* alpha-Ti (P63/mmc), -1.6% uniaxial strain along [1-100]: r²SCAN volume per atom 17 Å3/atom; vs experiment: unstrained Ti (P63/mmc): volume 17.64 Å³/atom (diffraction)
* HfCoNiSi<sub>3</sub> (R3m, #160), at 8 GPa: HSE volume per atom 14 Å3/atom